Calculated properties

hexagonal TiIrGe(11$\bar{2}$0) slab [P$\bar{6}$m2, #187], 4.2 Å thin film by r2SCAN+SOC -> density of states within about 0.2 eV of the Fermi level 0.968 states/eV per atom
hexagonal NbAuSe$_2$ [P6$_3$/mmc, #194] by r2SCAN+SOC (remark: doubtful: it includes the strain energy of another functional's geometry) -> formation energy -0.68 eV per atom
Ru15Rh [Amm2], neutral Rh-on-Ru antisite (site 11 of 11), 48-atom cell by optB88-vdW -> density of states within about 0.4 eV of the Fermi level 0.848 states/eV per atom
Sc6Bi3TeS2 [C2/m] by r2SCAN+SOC -> density of states within about 0.4 eV of the Fermi level 0.531 states/eV per atom
monoclinic ordered Hf$_{0.75}$Ti$_{0.25}$S$_{0.75}$Se$_{1.25}$ [Pm, #6] by HISS -> calculated band gap 1.24 eV
orthorhombic MoAl$_2$(001) slab [Cmcm, #63], 11.0 Å thin film by HISS -> calculated band gap 0.00 eV; vs experiment: bulk MoAl2 (phase not stated): band gap = 0 eV (metallic, no gap)
monoclinic Ta$_3$W$_2$Mo [Pm, #6], neutral vacant W site (8-fold site), periodic cell with 36 atoms by r2SCAN -> mean outward shift of the defect site's first shell of neighbours -0.059 Å, largest shift of a host atom 0.098 Å
orthorhombic Ba$_5$ZnIn$_2$(010) slab [Pbam, #55], 21.2 Å thin film by PBEsol -> surface energy 0.36 J/m²
trigonal CsNa$_2$Bi [P$\bar{3}$m1, #164], Se replacing Bi, 1 in every 8 substituted by r2SCAN -> mean distance from the doped site to its 10 nearest neighbours 3.483 Å, change in volume per atom 20.65 %
tetragonal SrPt$_2$Zn$_4$ [P4$_2$/mnm, #136] by r2SCAN-L -> density of states within about 0.4 eV of the Fermi level 0.296 states/eV per atom
In2GaNSb2 [P3m1], (11-20) surface, 4.1 Å film by PBEsol -> surface energy 0.23 J/m²
orthorhombic Sc$_3$Mn$_2$PdGe$_3$ [Amm2, #38], neutral antisite Ge on the Pd sublattice, periodic cell with 36 atoms by PBEsol (remark: not the ground state) -> mean outward shift of the defect site's first shell of neighbours 0.014 Å, largest shift of a host atom 0.101 Å
rhombohedral Sr$_4$SnO$_6$ [R$\bar{3}$c, #167] by PBEsol (remark: doubtful) -> hole mass (harmonic mean over directions) 1.192 m_e
monoclinic PtSnV$_2$Se$_8$ [C2/m, #12] by rVV10 -> mean spacing of the layers 5.679 Å
MgZn3S2Se2 [P3m1], Al substituting for Zn (site 4 of 6), 1 in 18 by r2SCAN (remark: doubtful) -> substitution energy 1.11 eV
monoclinic NdP$_5$(001) slab [P2$_1$/m, #11], 5.2 Å thin film by r2SCAN (remark: doubtful: the result may owe much to the strain of another method's geometry) -> calculated band gap 0.15 eV
tetragonal MgGa$_2$SiN$_4$ [I$\bar{4}$2m, #121], Ge replacing Ga, 1 in every 10 substituted by r2SCAN -> lattice constant a 4.553 Å, lattice constant c 8.521 Å, mean distance from the doped site to its 4 nearest neighbours 1.912 Å, change in volume per atom 0.861 %
hexagonal MnCoGe(10$\bar{1}$0) slab [P$\bar{6}$2m, #189], 21.0 Å thin film by HSE06 (remark: doubtful: it includes the strain energy of another functional's geometry) -> surface energy 1.57 J/m²
trigonal Yb$_2$GdIn$_3$ [P$\bar{3}$m1, #164] by HSE06 (remark: doubtful: it includes the strain energy of another functional's geometry) -> energy of mixing from YbIn and GdIn in the Pm-3m structure 0.006 meV/atom
Cu2TlInS4 [I-4], Sn substituting for Tl, 1 in 4 by r2SCAN -> calculated gap between filled and empty levels 0.000 eV, calculated widest gap near the Fermi level 0.216 eV
Pb2SSe [P4mm], Au substituting for Pb (next to 4 S and 2 Se), 25% Au by LDA -> calculated gap between filled and empty levels 0.000 eV, calculated widest gap near the Fermi level 0.230 eV; vs experiment: undoped PbS0.5Se0.5 (alloy, Fm-3m): band gap = 0.33 eV (300 K)
ZrTiGe2Te2 [P4mm] by HISS -> volume 20.1 Å³ per atom
orthorhombic Nb$_2$CN(100) slab [Imm2, #44], 7.4 Å thin film by r2SCAN -> mean distance to the nearest neighbour 2.134 Å, distance between the film's outermost nuclei 5.776 Å, shortest distance between two atoms 2.007 Å
orthorhombic AgAsS [Pnma, #62], Bi replacing As, 1 in every 8 substituted by LDA -> calculated gap between filled and empty levels 0.000 eV